First-principles data

According to PET-OMAD-S (machine-learned potential), TaTiSi4 in C2/m has a volume of 14.1 Å³/atom.

At the HSE06 level, TiSnTe4 in P2221 shows a calculated band gap of 0.00 eV.

At the r²SCAN+rVV10 level, TiAgNiAl in F-43m shows a calculated band gap of 0.00 eV.

At the rigid-ion Morse (force field) level, BaCaTi2O6 in R3 shows a shear modulus (Hill average) of 54.68 GPa, a Young's modulus (Hill average) of 142.9 GPa, a highest zone-centre vibration of the computed cell of 785.8 cm⁻¹, an energy of mixing from CaTiO3 and BaTiO3 in the R-3 structure of 26.40 meV/atom, a Poisson's ratio (Hill average) of 0.307 and a longitudinal speed of sound in a polycrystal of 6.593 km/s.

According to rigid-ion Morse (force field), zirconium germanate in Cmmm (+1.5% biaxial strain in the (001) plane, other dimensions held) has an energy relative to the unstrained cell of 9.513 meV/atom and a mean in-plane stress, positive in tension of 8.854 GPa.

According to mTASK, AgCuBr6 in P312 has a calculated band gap of 0.00 eV.

At the HSE06 level, Cu3AsS4 in P-43m (+1% biaxial strain in the (111) plane) (remark: doubtful) shows a calculated smallest direct gap of 0.831 eV. When unstrained Cu3AsS4 (Pmn21) is measured, the smallest direct gap is 1.44 eV (optical and photocurrent spectra).

At the PBEsol level, CaScB4 in P6/mmm shows a volume of 10.8 Å³/atom.